compound, symmetry, system, observed, method, remark, result
tetragonal In₂Sc₅N₇, I4/mmm, pressure: 6 GPa, -, GGA-PBEsol, -, volume 11.3 Å³ per atom
hexagonal MoW₃O₈, P6̄m2, -, -, GGA-PBEsol, doubtful, mean electronic relative permittivity 8.929; long-wavelength refractive index (mean over directions) 2.988
wurtzite gallium phosphide, P6₃mc, uniaxially strained by +1% along [11̄00], unstrained GaP (F-43m): volume 20.24 Å³/atom (diffraction), GFN1-xTB (tight binding), -, volume 22.6 Å³ per atom
WV3O8, Pmmm, +2.25% shear strain between [010] and [001], -, GGA-PBE, -, density of states within about 0.4 eV of the Fermi level 0.511 states/eV per atom; spin polarisation near the Fermi level 72.13 %; largest spin moment on one atom 1.553 μB; energy relative to the unstrained cell 0.817 meV/atom; shear stress 1.118 GPa
monoclinic ZnCdCa₂O₄, Pm, -, -, GGA-PBE, -, volume 16.1 Å³ per atom
ice VIII (water), -, +1% (001) biaxial strain, -, PBE+D3(BJ), -, "energy relative to the unstrained cell -0.069 meV/atom; mean in-plane stress, positive in tension 0.568 GPa"
trigonal YScO₃, P3m1, -, -, SevenNet-0 (machine-learned potential), -, formation energy -3.48 eV per atom
tetragonal YFeAsS, P4/nmm, moments aligned ferromagnetically, -, SCAN, -, magnetic moment 0.59 μB per atom
rhombohedral GeCSi₆, R3, -1% (0001) biaxial strain, -, GGA-PBE, -, "density of states within about 0.2 eV of the Fermi level 0.144 states/eV per atom; energy relative to the unstrained cell 1.944 meV/atom; mean in-plane stress, positive in tension -1.880 GPa"
Co5SbO12, C2/m, +1.5% shear strain between [010] and [001], -, PBE+D3(BJ), -, magnetic moment 0.22 μB per atom
WP, P-6m2, -, -, BLYP, -, density of states within about 0.2 eV of the Fermi level 0.442 states/eV per atom; mean Fermi velocity 6.004 10⁵ m/s
tetragonal ZrHfN₂, P4/mmm, -2% (001) biaxial strain, -, GGA-PBEsol, -, lowest optical phonon at the zone centre (negative if imaginary) 181.8 cm⁻¹